compound, space group, system, method, remark, calculated band gap [eV], experiment
TaBiPb₂O₆, Pmm2, -, MS2, -, 1.47, -
Ag2GeS3, Cm, -, HSE06, -, 0.00, "Ag2GeS3 (Cmc21): band gap = 2.04 eV (powder, UV-vis diffuse reflectance)"
Pb₃SnIn₂Fe₆, Imm2, at 6 GPa, HSE12, not the ground state, 0.00, -
C2H8FN4O4P, Cc, -0.5% uniaxial strain along [001], DD-RSH-CAM, -, 9.63, -
Ga₂Ru, Fddd, -, PBEsol, doubtful: the gap is so narrow that the bands may be crossed or inverted, 0.14, band gap = 0.42 eV
Fe₂MoVAs₄, Pm, -, PBEsol+DMFT, -, 0.00, -
CaRhAs, P213, at 2 GPa, vdW-DF-cx, -, 0.00, -
ordered Ga₀.₅Al₀.₅P₀.₅As₀.₅, Pmm2, at 3 GPa, evGW0@r2SCAN, -, 1.88, -
zinc selenate (ZnSeO₄), I4₁/a, -, HSE06, -, 4.31, -
Co₃Ge₂Se₂, R3̄m, -, PBEsol, -, 0.00, -
GeSiC, Ima2, at 9 GPa, PBEsol, -, 0.00, -
monoclinic Nb₆C₅, -, -, HSE06, -, 0.00, "Nb6C5 (phase not stated): band gap = 0 eV (a metal, no gap)"